Formula, Symmetry, System, Functional, Remark, Result, expt.
scandium yttrium aluminum nitride ScYAl2N4, R3m, -, PBEsol, without LO-TO splitting, highest zone-center phonon frequency 703 cm⁻¹, -
2H-AgAlO2, -, at a pressure of 4 GPa, PBEsol, -, lowest optical phonon at the zone centre (negative if imaginary) 45.10 cm⁻¹; mean lattice thermal conductivity at 300 K 50.70 W/(m K); lattice thermal conductivity across the c axis at 300 K 55.25 W/(m K); lattice thermal conductivity along the c axis at 300 K 41.61 W/(m K); mean lattice thermal conductivity at 300 K with a single isotope of each element 51.37 W/(m K), -
SrAg, P4/mmm, -, r2SCAN, -, density of states within about 0.4 eV of the Fermi level 0.661 states/eV per atom, -
hafnium vanadium boride Hf2VB6, R-3m, -, TPSS, -, calculated band gap 0.0 eV, -
MgGeN2, R-3m, "+3% biaxial strain in the (0001) plane, other dimensions held", PBEsol, -, calculated band gap 1.9 eV, "MgGeN2 (Pna21): band gap = 4.28 eV (film, optical transmittance)"
titanium niobium nitride TiNbN2, P-6m2, -, PET-OMAD-S (machine-learned potential), -, shear modulus (Hill average) 170.9 GPa; Young's modulus (Hill average) 424.9 GPa; elastic constant C11 504.6 GPa; elastic constant C12 135.3 GPa; elastic constant C13 141.3 GPa; elastic constant C33 649.9 GPa, -
zinc-blende ZnSe, F-43m, -, PBEsol, -, bulk modulus 65 GPa, bulk modulus = 62.5 GPa
hexagonal LaCl3, P63/m, -4.5% biaxial strain in the (0001) plane, PBEsol, -, lattice constant a 7.093 Å; lattice constant c 4.485 Å; density 4.168 g/cm³; mean distance to the nearest neighbour 2.832 Å; shortest distance from Cl to its first shell of neighbours 2.832 Å; longest distance from Cl to its first shell of neighbours 2.944 Å, "unstrained LaCl3 (P63/m): density = 3.8 g/cm³; unstrained LaCl3 (Y(OH)3 type, P63/m): a = 7.48, c = 4.38 Å"
Li2O, Fm-3m, -, LDA, -, mean electron effective mass 0.50 electron masses, -
hexagonal Li3P, -, -1% (11-20) biaxial strain, PBEsol, doubtful, lattice constant a 4.169 Å; lattice constant c 7.426 Å; mean distance to the nearest neighbour 2.434 Å; shortest distance from Li to its first shell of neighbours 2.405 Å; longest distance from Li to its first shell of neighbours 2.724 Å, "unstrained Li3P (Na3As type, P63/mmc): a = 4.273, c = 7.595 Å"
InTe, Fm-3m, -, PBEsol, -, density of states within about 0.2 eV of the Fermi level 0.451 states/eV per atom; mean Fermi velocity 10.28 10⁵ m/s, -
hafnium niobium nitride HfNbN2, P-6m2, -, PBEsol, -, elastic Debye temperature 601.7 K, -